Calculated properties

InGa3Te2S2 (P3m1), [1-100]–[11-20] shear strain: +3.38% / optPBE-vdW (remark: without LO-TO splitting) / highest Γ-point phonon frequency 280 cm-1
SrCu3O4 (Cmmm), -0.5% [010] uniaxial strain / DFT-r2SCAN / magnetic moment per atom 0.12 μB/atom
CsTlInNbTe4 (I222) / DFT-PBEsol / ΔEf -0.40 eV/atom
Ta2WMoC4 (Amm2) / optB88-vdW / ΔEf -0.25 eV/atom
ordered InP0.5Sb0.5 (I-42d) / BEEF-vdW / Voigt–Reuss–Hill shear modulus 23.24 GPa / VRH Young's modulus 59.24 GPa / single-crystal elastic constant C11 65.22 GPa / single-crystal elastic constant C12 33.11 GPa / single-crystal elastic constant C13 33.49 GPa / single-crystal elastic constant C33 63.50 GPa
ordered GdP0.75Sb0.25 (Cmmm) / DFT-PBEsol / ΔEf -1.49 eV/atom
Ti3Mg2 (R-3m) / r²SCAN+D3(BJ) / density of states within about 0.2 eV of the Fermi energy 1.010 states/eV per atom / degree of spin polarisation around EF -4.22 % / maximum atom-resolved spin moment 1.033 μ_B
In4P2BiSb (P-4m2) / DFT-PBEsol / softest optical mode frequency at q = 0 (negative if unstable) 26.06 cm-1
r-boron nitride, +2% biaxial strain in (0001), no Poisson relaxation / DD-RSH-CAM / computed minimum vertical band gap 7.103 eV; vs measured: BN (hexagonal (layered), P63/mmc): smallest direct gap 6.42 eV (film, 300 K, photocurrent excitation spectroscopy)
molybdenum trisulfide (MoS3) (P6_3) / DD-RSH-CAM / computed minimum vertical band gap 0.960 eV
Ga2PN (P4/mmm), +2.4% (001) biaxial strain / LAK / density of states within about 0.2 eV of the Fermi energy 0.457 states/eV per atom / mean Fermi velocity ⟨vF⟩ 4.484 10⁵ m/s / average of the two in-plane principal stresses (tension taken as positive) 4.745 GPa
Ca2MgO3 (Immm) / G0W0+BSE / exciton binding energy (lowest direct state) 0.650 eV / BSE refractive index at 589 nm 1.868